vdW-DF2 predicts that Sc2Pd4Zn3 in C2/m, monoclinic has a near-Fermi-level density of states (DOS, window half-width ≈ 0.4 eV) of 0.382 states/eV per atom.
PBEsol+D3(BJ) gives Ag2Cu2Al in P3m1, trigonal a near-Fermi-level density of states (DOS, window half-width ≈ 0.4 eV) of 0.297 states/eV per atom.
LDA gives Hf6PtTe2 in P31m, trigonal a near-Fermi-level density of states (DOS, window half-width ≈ 0.4 eV) of 0.612 states/eV per atom.
r²SCAN+D3(BJ)-ATM predicts that Nb2VMo5 in I4/mmm, tetragonal has a near-Fermi-level density of states (DOS, window half-width ≈ 0.4 eV) of 0.579 states/eV per atom.
r²SCAN+SOC gives neutral N at an interstitial site (N_i) in TaNb2WP4 in Pmm2, orthorhombic (32-atom cell) (remark: doubtful: the average over energy may be far from the value at the Fermi level itself, and can even change the other way) a near-Fermi-level density of states (DOS, window half-width ≈ 0.4 eV) of 0.318 states/eV per atom.
HSE06 gives a P atom occupying a Te lattice site (P_Te) in Zr3Te in P4/mmm, tetragonal (1 in 8) a near-Fermi-level density of states (DOS, window half-width ≈ 0.4 eV) of 0.615 states/eV per atom.
WC gives Y3RhPd2Ga3 in P-62m, hexagonal a near-Fermi-level density of states (DOS, window half-width ≈ 0.4 eV) of 0.688 states/eV per atom.
GFN1-xTB (tight binding) predicts that a sheet of TiMoSe4 has a near-Fermi-level density of states (DOS, window half-width ≈ 0.4 eV) of 0.813 states/eV per atom.
LDA gives a Ni atom occupying a Co lattice site (Ni_Co) in Sc2CoAl3 in P6_3/mmc, hexagonal (25% Ni) a near-Fermi-level density of states (DOS, window half-width ≈ 0.4 eV) of 0.813 states/eV per atom.
r²SCAN gives a Fe atom occupying a Pd lattice site (Fe_Pd) in Sc2Pd2Ag in P4/mbm, tetragonal (1 in 12) a near-Fermi-level density of states (DOS, window half-width ≈ 0.4 eV) of 0.634 states/eV per atom.
r²SCAN+SOC gives Zr substituting for Al in Pt3Al in P4/mbm (1 in 8) a near-Fermi-level density of states (DOS, window half-width ≈ 0.4 eV) of 0.535 states/eV per atom.
LDA predicts that Se substituting for S (site 1 of 2) in Zr3S2Te4 in P3m1 (25% Se) has a near-Fermi-level density of states (DOS, window half-width ≈ 0.4 eV) of 0.354 states/eV per atom.
optB88-vdW predicts that a neutral Rh-site vacancy (V_Rh) in Y5Rh2Au in Fmmm, orthorhombic (32-atom cell) has a near-Fermi-level density of states (DOS, window half-width ≈ 0.4 eV) of 0.998 states/eV per atom.
As measured, CuInCr4S8 (F-43m) has an ordered moment of 2.54 μB (A-site ordered spinel (breathing pyrochlore), for Cr, 2 K, powder neutron diffraction). mBEEF predicts that CuInCr4S8 in F-43m has a near-Fermi-level density of states (DOS, window half-width ≈ 0.4 eV) of 0.114 states/eV per atom, a spin polarization near the Fermi level of 60.94 % and a largest atomic spin magnetic moment of 3.054 Bohr magnetons.
r²SCAN-L predicts that a Sc substitutional (Sc_Ir) in Ir in I4/mmm, tetragonal (1 in 36) has a near-Fermi-level density of states (DOS, window half-width ≈ 0.4 eV) of 0.954 states/eV per atom.
r²SCAN gives neutral antisite Ti on the Ge sublattice (Ti_Ge) in Ti6PtGe2 in P-62m, hexagonal (27-atom cell) a near-Fermi-level density of states (DOS, window half-width ≈ 0.4 eV) of 0.957 states/eV per atom.